Calculated properties

| crystal | space group | case | theory | remark | bulk modulus B [GPa] | expt. |
|---|---|---|---|---|---|---|
| CsNaNb2O6 | P4/mmm | - | DFT-PBEsol | - | 186 | - |
| antifluorite Rb2Se | Fm-3m | - | CHGNet 0.3.0 (machine-learned potential) | - | 18 | - |
| PtCuAl3 | P3m1 | - | PET-OMAD-S (machine-learned potential) | - | 120 | - |
| Ga3Al2As4Sb | R3m | - | PET-OMat-S (machine-learned potential) | - | 59 | - |
| cubic PbZrO3 | - | - | MACE-MPA-0 (machine-learned potential) | - | 160 | PbZrO3 (orthorhombic (I), Pbam): bulk modulus 154 GPa (K0' fixed at 4, Birch-Murnaghan fit, X-ray diffraction) |
| HfTi2NiSi4 | Pm | - | PET-OMat-S (machine-learned potential) | - | 145 | - |
| MgZnSnSiO6 | R3 | - | MACE-MPA-0 (machine-learned potential) | - | 156 | - |
| Al2PAs | R3m | - | SevenNet-l3i5+D3(BJ) (machine-learned potential) | - | 87 | - |
| K2PbBr6 | P4/mnc | - | PET-MAD-S 1.6 (machine-learned potential) | - | 14 | - |
| Li2AgIn | Fm-3m | - | DFT-r2SCAN | - | 40 | - |
| ThPdSn | F-43m | - | SevenNet-l3i5 (machine-learned potential) | - | 90 | - |
| CaHgGeSe3 | P-6 | - | MACE-MPA-0 (machine-learned potential) | - | 21 | - |
| GeSi2 | P-3m1 | - | PET-OMAD-S (machine-learned potential) | - | 80 | - |
| BaSrZr2O6 | Fm-3m | - | MACE-MPA-0 (machine-learned potential) | - | 153 | - |
| ScBi2AlO6 | P-6m2 | - | DFT-r2SCAN | - | 160 | - |
| Cd7HgS8 | Cm | - | Stillinger-Weber (force field) | - | 62 | - |
| ZnSnPSb | Pmm2 | - | PET-OMat-S (machine-learned potential) | - | 49 | - |
| TiWO5 | Pmn21 | - | MACE-MPA-0 (machine-learned potential) | - | 146 | - |
| ordered In0.5Ga0.5P | P3m1 | - | PET-OMAD-S (machine-learned potential) | - | 69 | - |
| CdMg3S2Se2 | P3m1 | at 8 GPa | RPBE | - | 76 | - |
| AsN | Cmc21 | - | DFT (LDA) | - | 57 | - |
| Ti3C2Si MAX phase | - | - | PET-OMAD-S (machine-learned potential) | - | 182 | bulk modulus 206 GPa (diamond-anvil cell XRD) |
| NiZnSn2 | P-3m1 | - | PET-OMat-S (machine-learned potential) | - | 74 | - |
| HfWN2 | P-6 | - | SevenNet-l3i5 (machine-learned potential) | - | 290 | - |
| Li2Ba2Mg2O5 | P-3m1 | - | MACE-MPA-0 (machine-learned potential) | - | 86 | - |
| SrCaV2O6 | P4/mmm | - | SevenNet-0 (machine-learned potential) | - | 146 | - |
| cubic fluorite SnO2 | - | - | DFT-PBEsol | - | 180 | SnO2 (cassiterite (rutile structure), P42/mnm): bulk modulus 212.3 GPa (298 K, adiabatic) |
| YSc2In2N5 | R3m | - | PET-OMAD-S (machine-learned potential) | - | 178 | - |
| Li2TaNbO6 | P4/m | - | DFT-PBE | - | 147 | - |
| CdO | Fm-3m | - | PET-OMat-S (machine-learned potential) | - | 123 | bulk modulus 150 GPa (powder, high-pressure X-ray diffraction) |
| W2MoReS8 | Pmm2 | - | GFN1-xTB (tight binding) | doubtful: it relaxed to a cell whose proportions differ from the given one's by over 8% | 56 | - |
| BiLiOS | P4/nmm | - | DFT (LDA) | - | 79 | - |